An atomically thin sheet of Hf3ZrS8 [P2/m] (2 monolayers) was studied in rev-vdW-DF2, where its theoretical minimum vertical band gap equals 1.108 eV.
YSc2N3 [Immm] was studied in PET-OMat-S (machine-learned potential), where its bulk modulus K equals 174 GPa.
Within r²SCAN, a (010)-oriented surface of ditantalum pentoxide (Ta2O5) [Cmmm] (film 13.1 angstroms in thickness) is found to have a γ_surf of 0.79 J/m^2.
Within r²SCAN+rVV10, a (001)-oriented surface of B11 ZrAg [P4/nmm] (film 13.1 angstroms in thickness) is found to have a density of states N(E) averaged over approximately E_F ± 0.2 eV of 0.992 states/eV per atom.
A (110)-oriented surface of zinc-blende mercury(II) selenide (film 8.7 angstroms in thickness) was studied in PBEsol, where its γ_surf equals 0.19 J/m^2.
K4Li2AsP [Amm2] was studied in PBE, where its volume equals 29.8 A^3/atom.
Within PBE, a Cd dopant on a Ga site (Cd_Ga) (site 2 of 4) in Ga2AlSb3 [P1] (1 out of 8) is found to have a substitution energy E_sub of 0.62 eV.
The (100) surface of Mg2Zn3Te5 [Imm2] (8.8 Å film) was studied in PBEsol, where its EA equals 3.37 eV.
Within PBE, the (100) surface of WAs2 [C2/m] (8.0 Å film) is found to have a γ_surf of 1.14 J/m^2.
Within PBEsol, Ga4Al2As5P [P1] is found to have a theoretical electronic band gap of 1.03 eV.
Within r²SCAN+D3(BJ), a Br dopant on a S site (Br_S) (site 2 of 4) in Al2SeS [P3m1] (1 out of 12) is found to have an a of 3.647 Å, a length of lattice vector c of 32.34 Å, an average distance from the dopant site to its 3 nearest neighbors of 2.645 Å and a relative change in mean atomic volume of 0.232 %.
A (110)-oriented surface of iron monoboride (FeB) [I4_1/amd] (film 4.1 angstroms in thickness) was studied in r²SCAN (remark: doubtful: it includes the strain energy of another functional's geometry), where its γ_surf equals 2.21 J/m^2.
A neutral Zr self-interstitial (Zr_i) in Ba2ZrSnO6 [P4/mmm] (30-atom cell, μ_i = μ_i(pure element)) was studied in PBE (remark: doubtful: it includes the strain energy of another functional's geometry), where its formation energy E_f equals 7.07 eV.
A slab cut parallel to the (001) plane of wolfram (W) (~14 Å thick) was studied in LDA, where its density of states N(E) averaged over approximately E_F ± 0.2 eV equals 0.720 states/eV per atom.
The (11-20) surface of InGaNAs [P3m1] (7.1 Å film) was studied in LDA, where its EA equals 4.52 eV.
Ag3Sb [Pmmn] was studied in PBE, where its volume equals 19.9 A^3/atom. Experimentally, Ag3Sb (Pmmn) has a volume of 19.03 Å³/atom (diffraction).